Calculated properties

crystal; symmetry; case; functional; result; measured
ScNi2BiO6; #146; at a temperature of 300 K; r2SCAN+U; "third-order force as a percentage of the second-order force for classical thermal displacements 16; four-phonon percentage of the total scattering rate of heat-carrying phonons 3; 100 × κC/(κP + κC) 2"; -
Mo2NaRb3O8; #164; -; r2SCAN; theoretical Eg^dir 5.00 eV; optical gap = 4.84 eV (UV-vis-NIR diffuse reflectance edge)
2H-SnS2; P-3m1; -; r2SCAN+rVV10; specific heat (300 K) 0.373 J/(g K); -
PuBr3-type DyCl3; -; at a temperature of 300 K; r2SCAN+rVV10; "frequency at 50% cumulative lattice thermal conductivity for 100 nm grains 55 cm⁻¹; frequency at 90% cumulative lattice thermal conductivity for 100 nm grains 145 cm⁻¹"; -